Computed values

Q: What does HSE06 hybrid DFT give for η-Ni<sub>2</sub>OTi<sub>4</sub>?
A: The bulk elastic modulus is 174 GPa.

Q: What does revPBE+D3 give for HoO<sub>4</sub>P [I4<sub>1</sub>/amd]?
A: The bulk elastic modulus is 148 GPa.
In the lab, it shows a bulk modulus of 152 GPa (zircon, single crystal, 300 K, high-pressure single-crystal XRD).

Q: What does optB88-vdW give for β-GaLiO<sub>2</sub>?
A: The bulk elastic modulus is 91 GPa.

Task: estimate the RPA result for zinc-blende CuI (on the r2SCAN+rVV10 structure).
Answer: bulk elastic modulus 43 GPa
Experiment gives it a bulk modulus of 36.6 GPa (powder, high-pressure neutron diffraction).